Simulation summary

* low-temperature lawsonite CaAl₂Si₂O₇(OH)₂·H₂O in No. 33: r²SCAN rigidity modulus 75 GPa, Young's modulus 189 GPa
* Ge7SiO16 in P2: HSE calculated E_g (with SOC) 5.63 eV
* Pd4Cu3Hg8 in I4/mmm, (001) surface, slab: large: RPBE DFT-RPBE adsorption energy E_ads of O 2.18 eV, E_ads of OOH (RPBE) 3.97 eV, RPBE adsorption energy of O relative to that of OOH -1.79 eV
* hexagonal GaInTe₂ in No. 187: optB86b-vdW density 5.49 g/cm3, energy above the convex hull of competing phases 15 meV atom⁻¹
* FeCoSi4 in P4/mmm: r²SCAN calculated band gap 0.0 eV
* tetragonal EuP₂Ru₂ in No. 139, helium at an interstitial site (Heᵢ): r²SCAN (remark: in a cell of 15 atoms) binding energy of a single interstitial He atom -1.46 eV, effective volume of one added helium atom 11.7 Å³
* tetragonal AcAs₂Ni₂ in No. 139, (109) surface, no spin: r²SCAN surface formation energy 0.9 J/m^2
* tetragonal Ba₂HgSe₂ in No. 132: HSE calculated band gap 1.8 eV
* hexagonal PbPtY in No. 189: GGA-PBEsol bulk modulus 107 GPa
* Tc5Al4Ge6 in I4: r²SCAN magnetization M 0.0 μB per atom
* GdZr6NbO16 in P1: r²SCAN E_form -3.6 eV/atom
* orthorhombic Ca₉CdO₁₀ in No. 65: r²SCAN self-trapping energy E_ST of a hole 0.14 eV, ε_STH − ε_VBM 0.93 eV
* SrPdSi in P213, (221) surface: r²SCAN surface formation energy 1.1 J/m^2
* Sc3Ti2N5 in R-3m: r²SCAN magnetization M 0.0 μB per atom
* orthorhombic NbPt₂ in No. 71: r²SCAN+rVV10 mean atomic volume 16 Å³ per atom [lab value: volume 15.60 Å³/atom (diffraction)]
* monoclinic BiGeISe₂ in No. 12, (201) surface: r²SCAN+D4 surface formation energy 0.2 J/m^2
* HfGe7O16 in P2: r²SCAN rigidity modulus 20 GPa, Young's modulus 41 GPa
* tetragonal Be₂Cd₃S₆Zn in No. 122, sodium substitutional on cadmium (Na_Cd): the study of a defect (r²SCAN+rVV10, against HSE06's band edges, with one trapped carrier's self-interaction removed) ΔH_f of the defect at E_F = E_VBM + E_g/2 in its most favorable growth limit 0.24 eV
* orthorhombic N₄ThZr₂ in No. 63: r²SCAN density 8.21 g/cm3, atomisation energy per atom 7.06 eV/atom, DOS at E_F 0.016 per eV per atom
* SO2 in Aea2, (100) surface: r²SCAN surface formation energy 0.1 J/m^2
* AgIrO2 in R-3m, (0001) surface: r²SCAN E_vac − E_F 4.7 eV
* tetragonal AgHf₄Hg in No. 123, (103) surface: r²SCAN+rVV10 E_vac − E_F 4.3 eV
* monoclinic In₂KSc₃Se₆ in No. 12: r²SCAN+rVV10 mean atomic volume 25 Å³ per atom
* monoclinic Ca₂GeS₄Sr in No. 14: r²SCAN density 3.15 g/cm3, energy above the convex hull of competing phases 73 meV atom⁻¹, atomisation energy per atom 4.58 eV/atom